- Au2YSi2 (space group I4/mmm), strained +2.25% in shear between [110] and [001]: r²SCAN (remark: without LO-TO splitting) ω_max(Γ) 484 cm⁻¹
- Pb2Ge3C (space group Cm), at 4 GPa: LDA density of states within about 0.2 eV of the Fermi energy 0.127 states/eV per atom
- Cd3Mg2SeTe4 (space group R3m): GGA-PBEsol (remark: without LO-TO splitting) ω_max(Γ) 296 cm⁻¹
- Mo3TiV2C6 (space group P3m1): r²SCAN+SOC computed E_gap 0.0 eV
- Zr4BN3 (space group Pm-3m): GGA-PBEsol min. optical phonon freq. at Γ (imag. as negative) 204.8 cm⁻¹
- InGa2AlSb2As2 (space group Cm), -3% uniaxial strain along [001], other dimensions held: GGA-PBEsol computed lowest direct band-gap energy E_dir 0.196 eV
- SnCsCl3 (space group I4/mcm), same cell size and shape as CsSnBr3: HSE06 computed lowest direct band-gap energy E_dir 2.071 eV; vs measured: SnCsCl3 (Pm-3m): optical gap 2.83 eV (at room temperature, by diffuse reflectance, on a powder)
- AlN (space group F-43m), +1.12% shear strain between [110] and [001]: r²SCAN strain energy 0.813 meV atom⁻¹, tangential stress 2.224 GPa